La4SnSe3 (space group I4/mmm) was studied in PET-MAD-S 1.6 (machine-learned potential), where its atomic volume equals 30 Å³/atom.
W at the In position in In2O7Si2 (space group Fd-3m) (substitution level 1/8) was studied in DD-r²SCANH (remark: doubtful: the moment doesn't fit the electron count, so bands are partly filled on this k-mesh), where its computed largest energy gap near the Fermi level equals 2.321 eV, its computed E_LUMO − E_HOMO equals 0.000 eV, its cell spin magnetic moment equals 1.5 μB and its maximum spin magnetic moment on a single atom equals 1.257 μB.
Within DFT-PBEsol, a neutral Na-on-Pd antisite in a sheet of Na2PdCl6 (36-atom cell) is found to have a work function of 7.5 eV.
Within r²SCAN+D3(BJ)-ATM, the (110) surface of HC2N3 (space group Cmc21) (11.6 Å film) is found to have a valence band maximum below the vacuum level of 6.8 eV.
The neutral O interstitial in Mo2Si (space group I4/mcm) (cell size N_atoms = 24) was studied in DFT-r2SCAN, where its maximum change in position of a host atom equals 0.240 Å.
AsIn3P2 (space group Pm) was studied in DFT-PBEsol, where its VRH shear modulus G equals 30.32 GPa, its polycrystalline Young's modulus (Hill) equals 78.41 GPa, its Poisson's ratio (Voigt–Reuss–Hill average) equals 0.293 and its Vickers hardness (empirical model) equals 4.578 GPa.
The (110) surface of ThNiSi (space group I41md) (10.0 Å film) was studied in DFT-r2SCAN, where its average DOS within approximately ±0.2 eV of the Fermi level equals 0.870 states/eV per atom.
InNb2Ru3 (space group P4/mmm) was studied in PET-OMAD-S (machine-learned potential), where its VRH shear modulus G equals 68.58 GPa, its polycrystalline Young's modulus (Hill) equals 185.0 GPa, its elastic constant C11 equals 275.1 GPa, its elastic constant C12 equals 205.8 GPa, its elastic constant C13 equals 154.3 GPa and its elastic constant C33 equals 266.4 GPa.
Within DFT-r2SCAN, Sr2PbO4-type GeMn2O4(010) surface (slab thickness = 4.6 Å) (remark: not the ground state; doubtful: the result may have an error that comes from the set-up or the analysis) is found to have a maximum spin magnetic moment on a single atom of 4.056 μB.
Within DFT-HSE06, AgCuInSc(110) surface (space group F-43m) (slab thickness = 11.5 Å) is found to have an average DOS within approximately ±0.2 eV of the Fermi level of 0.381 states/eV per atom.
A sheet of Ga2Te5 (space group C2/m) (2-layer) was studied in r²SCAN+D4, where its energy of cleavage equals 0.3 J/m2.
Within GAM, CZr3(11-20) surface (space group R-3m) (slab thickness = 9.7 Å) is found to have an average DOS within approximately ±0.2 eV of the Fermi level of 1.215 states/eV per atom.
Within CAM-B3LYP, stannite CdCu2S4Sn (space group I-42m) is found to have a computed E_LUMO − E_HOMO of 3.662 eV.
Within r²SCAN+SOC, AlSi2Y(10-11) surface (space group P-3m1) (slab thickness = 13.5 Å) is found to have a work function of 4.3 eV.
P at the Te position in H4La2Te (space group R-3m) (dopant: P, 25%) was studied in LDA (VWN), where its cell spin magnetic moment equals 0.998 μB and its maximum spin magnetic moment on a single atom equals 0.435 μB.
Experimentally, BiClO2Pb (alloy, I4/mmm) has a band gap of 2.4 eV (absorption edge in diffuse reflectance at ambient pressure). As at the Bi position in BiClO2Pb (space group P21/m) (substitution level 1/8) was studied in DFT-HSE06, where its computed largest energy gap near the Fermi level equals 2.974 eV and its computed E_LUMO − E_HOMO equals 2.974 eV.
Bi at the In position in CuAu-ordered CuInS2 (substitution level 1/8) was studied in DFT-r2SCAN, where its unit-cell parameter a equals 3.962 Å, its c equals 5.502 Å, its ⟨dNN⟩ (dopant site, 4-fold coordination) equals 2.698 Å and its relative variation of the volume per atom equals 1.791 %.
Within TM, MgLa2Ni3Sb4 (space group P-4m2) is found to have an average DOS within approximately ±0.4 eV of the Fermi level of 0.379 states/eV per atom.
Ba2CrO3F (space group P4/nmm) was studied in r²SCAN+rVV10, where its computed largest energy gap near the Fermi level equals 1.554 eV and its computed E_LUMO − E_HOMO equals 1.554 eV.
As6Ga2In6NP (space group P1) was studied in optPBE-vdW (remark: doubtful: it includes the strain energy of another functional's geometry), where its mixing energy relative to In3GaNAs3 and In3GaPAs3 in the Cm structure equals 5.918 meV per atom.
Within DFT-r2SCAN, Hf at the Y position (next to 2 C and 1 N) in C3NY8 (space group R-3m) (dopant: Hf, 3.12%) is found to have an average DOS within approximately ±0.4 eV of the Fermi level of 0.698 states/eV per atom.
Within DFT (LDA), Al4Cu3 (space group R-3m) (remark: doubtful: it includes the strain energy of another functional's geometry) is found to have a formation energy per atom of -0.1 eV atom⁻¹.
FeMn4Ni4Pt(110) surface (space group P4/m) (slab thickness = 4.7 Å) was studied in DFT-PBEsol, where its average DOS within approximately ±0.2 eV of the Fermi level equals 0.588 states/eV per atom, its spin polarization P close to the Fermi level equals -20.83 % and its maximum spin magnetic moment on a single atom equals 3.873 μB.
Within DFT-r2SCAN, Se5Ti3 (space group P-1) is found to have a unit-cell parameter a of 6.238 Å, a b lattice parameter of 7.043 Å and a c of 8.664 Å.